Calculated properties

KLaC2O6 in Pmn21
functional: PBEsol
volume: 13.5 Å³/atom

ordered HfTe0.5Se0.5S, atomically thin sheet
functional: r2SCAN
electron affinity: 4.91 eV

cubic InAgKCsBr6 in F-43m
functional: LDA
volume: 31.0 Å³/atom

trigonal ordered In0.75Al0.25P in P3m1, (11-20) surface, 6.1 Å thick film
functional: HSE06@PBE
calculated band gap: 1.87 eV
expt.: In0.75Al0.25P (alloy, P63mc): band gap 2.05 eV (nanostructure, 300 K, cathodoluminescence)

trigonal TaSi4C5 in P3m1, arsenic substitutional on carbon (site 5 of 5), 1/20 substitution
functional: PBE
remark: doubtful: it includes the strain energy of another functional's geometry
substitution energy: 2.87 eV

tetragonal Pd2CaSi2 in I4/mmm, (100) surface, 8.3 Å thick film
functional: PBEsol
calculated band gap: 0.00 eV

BaCuP in P63/mmc, neutral Cu vacancy, 24-atom cell
functional: LDA
mean outward shift of the defect site's first shell of neighbours: 0.106 Å
largest shift of a host atom: 0.106 Å

monoclinic RhSi in P2_1/c, (010) surface, 4.6 Å thick film
functional: PBE
mean distance to the nearest neighbour: 2.376 Å
distance between the film's outermost nuclei: 2.839 Å
shortest distance between two atoms: 2.360 Å

vacancy-ordered double perovskite SnRb2Cl6
functional: SevenNet-l3i5 (machine-learned potential)
formation energy: -1.53 eV/atom
expt.: formation enthalpy -1529 kJ/mol (single crystal, 298 K)

tetragonal MnVP in P4/nmm, (100) surface, 8.7 Å thick film
functional: PBEsol
remark: doubtful
calculated band gap: 0.00 eV

trigonal ordered Ga0.75Al0.25P0.5As0.5 in P3m1, neutral gallium-on-arsenic antisite (site 2 of 2), 32-atom host supercell
functional: PBEsol
mean outward shift of the defect site's first shell of neighbours: 0.004 Å
largest shift of a host atom: 0.069 Å

monoclinic Sn2HgAu9 in C2, (100) surface, 4.4 Å thick film
functional: PBE
mean distance to the nearest neighbour: 2.734 Å
distance between the film's outermost nuclei: 3.030 Å
shortest distance between two atoms: 2.726 Å